Simulation summary

## Sn$_3$SiC$_4$ [#215], under biaxial strain of +1.5% in the (001) plane
DFT (PBEsol) results
ΔE vs. the undeformed cell: 4.852 meV/atom
mean in-plane stress (negative in compression): 3.629 GPa

## barium antimonide (BaSb$_2$) [#205]
DFT (PBEsol) results
mean atomic volume: 44.0 A^3/atom
observed: BaSb2 (P21/m): volume = 34.73 Å³/atom (293 K, diffraction)

## Al$_2$PAs [#160], under biaxial strain of -0.5% in the (0001) plane
DFT (PBEsol) results
remark: without LO-TO splitting
highest-frequency Γ mode without LO–TO splitting: 418 cm⁻¹

## NaLiTa2O6 [R3]
TPSS results
calculated VBM–CBM gap: 3.51 eV

## zinc cadmium vanadium oxide (ZnCdV$_2$O$_7$) [#5], C2 atomic arrangement with 33% mixed pairs
r2SCAN meta-GGA results
remark: doubtful: it includes the strain energy of another functional's geometry
energy relative to the C2 ordering with 100% unlike pairs: 14.36 meV/atom

## NiCoPt$_6$ intermetallic [#99]
DFT (PBE) results
remark: not the ground state; doubtful: it includes the strain energy of another functional's geometry
formation energy: -0.05 eV/atom

## barium zirconium manganese oxide (Ba$_2$ZrMnO$_6$) [#225]
PBE+U results
mean atomic volume: 13.5 A^3/atom

## PtNiSi2 [Pmn21], +2.25% uniaxial strain along [010], other dimensions held
DFT (PBE) results
density of electronic states g(E) within roughly 0.2 eV on either side of the Fermi level: 0.302 states/eV per atom
ΔE vs. the undeformed cell: 5.181 meV/atom
uniaxial stress σ (positive in tension): 5.276 GPa

## Hf$_2$Ge$_2$PI [#99], constrained to the Hf$_2$Si$_2$PI lattice
DFT (PBEsol) results
remark: doubtful
density of electronic states g(E) within roughly 0.2 eV on either side of the Fermi level: 0.186 states/eV per atom

## gallium aluminum nitride (GaAl$_2$N$_3$) [#8]
DFT (PBE) results
mean atomic volume: 11.0 A^3/atom

## MgZn3O4 [P3m1]
DFT (PBE) results
lowest zone-center optical phonon frequency (negative if imaginary): 72.50 cm⁻¹

## Pt5S7Se3 [P3m1], P3m1 order with 20% unlike pairs
rev-vdW-DF2 results
density of electronic states g(E) within roughly 0.4 eV on either side of the Fermi level: 0.173 states/eV per atom

## iron nitride (Fe$_4$N) [#215]
DFT (PBEsol) results
lattice parameter a: 3.744 Å
calculated density: 7.513 g/cc
mean distance to the closest neighbouring atom: 1.763 Å
observed: a = 3.795 Å (cubic); Fe4N (E2_1 cubic, Pm-3m): density = 7212 kg/m³

## hafnium niobium vanadium silicide (HfNbVSi$_6$) [#3]
DFT (PBE) results
mean atomic volume: 14.6 A^3/atom

## Al$_2$TeSe [#160]
MACE-MPA-0+D3(BJ) (machine-learned potential) results
second-order elastic constant C$_{44}$: 11.88 GPa

## lead hafnium titanium oxide (Pb$_2$HfTiO$_6$) [#99]
DFT (PBEsol) results
mean atomic volume: 13.4 A^3/atom

## CuHFCl [#160], under biaxial strain of -1% in the (0001) plane
r²SCAN+D4 results
mean atomic volume: 16.6 A^3/atom

## lutetium scandium oxide (LuScO$_3$) [#156]
DFT (PBEsol) results
calculated minimum direct band gap: 3.921 eV

## Ge$_5$Si$_7$ [#8], under biaxial strain of +0.5% in the (001) plane
DFT (PBEsol) results
maximum first-shell Ge–neighbour separation r$_{max}$: 2.468 Å

## MnFe$_2$CoNi$_8$ intermetallic [#25]
RPBE results
magnetic moment: 1.32 μB/atom

## gadolinium europium oxide (Gd$_2$EuO$_3$) [#44], uniaxial strain ∥ [100]: +4.5%
DFT (PBE) results
density of electronic states g(E) within roughly 0.4 eV on either side of the Fermi level: 0.697 states/eV per atom
highest spin moment of any atom: 6.590 μB
ΔE vs. the undeformed cell: 11.91 meV/atom
uniaxial stress σ (positive in tension): 4.241 GPa

## strontium magnesium oxide (SrMgO$_2$) [#123]
AM05 results
θ$_D$ from the mean sound velocity: 563.5 K

## PdPt [Imm2], on the lattice of NiPt
DFT (PBE) results
density of electronic states g(E) within roughly 0.2 eV on either side of the Fermi level: 1.444 states/eV per atom

## titanium germanide (TiGe) [#194]
r2SCAN meta-GGA results
mean atomic volume: 21.4 A^3/atom

## YSc3InN5 [R3m], +3.6% biaxial strain in the (0001) plane
SevenNet-0 (machine-learned potential) results
ΔE vs. the undeformed cell: 33.60 meV/atom
mean in-plane stress (negative in compression): 11.62 GPa

## W$_4$S$_3$Se$_5$ [#156], under biaxial strain of +1% in the (0001) plane
PET-MAD-S 1.6+D3(BJ) (machine-learned potential) results
mean atomic volume: 20.0 A^3/atom

## tin platinum selenide (SnPtSe$_4$), ultrathin sheet
BLYP results
EA: 4.43 eV

## rock-salt MgSe [#225]
GW (G₀W₀@LDA) results
calculated minimum direct band gap: 3.615 eV
observed: MgSe (zinc blende, F-43m): band gap = 4.05 eV (300 K)

## Mo$_4$SeTe$_7$ [#6]
PBE+D3(BJ) results
density of electronic states g(E) within roughly 0.4 eV on either side of the Fermi level: 0.369 states/eV per atom

## Ga₄TeSeS₂ [P3m1, No. 156]
SevenNet-l3i5+D3(BJ) (machine-learned potential) results
incompressibility: 28 GPa

## Fe$_2$NF$_2$Cl [#47]
DFT (PBEsol) results
remark: not the ground state
formation energy: -0.92 eV/atom

## SnGe$_4$STe$_4$ [#160], under biaxial strain of +1.5% in the (11$\bar{2}$0) plane
rev-vdW-DF2 results
lattice parameter a: 4.231 Å
unit-cell parameter c: 54.18 Å
calculated density: 5.707 g/cc
mean distance to the closest neighbouring atom: 2.828 Å
distance from sulfur to the closest atom in its first coordination shell: 2.746 Å
maximum first-shell S–neighbour separation r$_{max}$: 3.149 Å